When ZrTi3PdAu (space group I4/mmm) is calculated with GGA-PBEsol, the E_form is -0.39 eV per atom.
We ran HSE on a WTiSiC3(11-20) slab (space group P3m1) (film 6.3 angstroms in thickness) (remark: doubtful) and found that its electron affinity χ is 3.89 eV.
When TiCoSi (space group P21/m) is calculated with GGA-PBEsol, the lowest zone-center optical phonon frequency (negative if imaginary) is 102.0 cm^-1.
When the point defect In_Sn (site 2 of 6) in Sn3Ge4 (space group P1) (site fraction 1/12) is calculated with GGA-PBEsol, the electronic DOS in a window of about ±0.4 eV centered on the Fermi energy is 0.149 states/eV per atom.
We ran HSE on a neutral Zn vacancy (site 1 of 2) in Mg3Zn4O7 (space group Imm2) (28-atom cell, from the pure elements) (remark: doubtful: it includes the strain energy of another functional's geometry) and found that its defect formation energy is 6.98 eV.
We ran HSE on the point defect Zn_Al (site 1 of 3) in ordered Ga0.5Al0.5P0.5Sb0.5 (space group Pm) (site fraction 1/12) and found that its theoretical largest eigenvalue gap in the neighborhood of the Fermi level is 0.553 eV and its theoretical gap between the highest occupied and lowest unoccupied levels is 0.000 eV.
We ran HISS+SOC on a sheet of ordered Sr0.5Ca0.5I2 (space group P2/m) (1 layer thick) and found that its theoretical band-gap energy is 5.15 eV.
When the point defect Br_Cl (site 2 of 2) in Na2CaPbCl6 (space group R3) (site fraction 1/18) is calculated with SOGGA11 (remark: doubtful: it includes the strain energy of another functional's geometry), the ΔE_sub is 0.39 eV.
In experiments on undoped Bi2Se2Te (alloy, R-3m), the band gap is 0.25 eV (ARPES at 10-80 K). We ran optB88-vdW on the point defect P_Se in tetradymite-type Bi2Se2Te (site fraction 1/14) and found that its theoretical largest eigenvalue gap in the neighborhood of the Fermi level is 0.620 eV and its theoretical gap between the highest occupied and lowest unoccupied levels is 0.000 eV.
When the point defect Pd_In in thortveitite-type indium disilicate (site fraction 1/6) is calculated with r²SCAN, the ΔE_sub is 4.83 eV.
When C substituting for O (5-fold site) in MgCu2O3 (space group Pmmn) (16.7% C) is calculated with r²SCAN, the electronic DOS in a window of about ±0.4 eV centered on the Fermi energy is 0.329 states/eV per atom.
When Al2NP (space group Pmn21) is calculated with HSE03, the theoretical band-gap energy is 0.87 eV.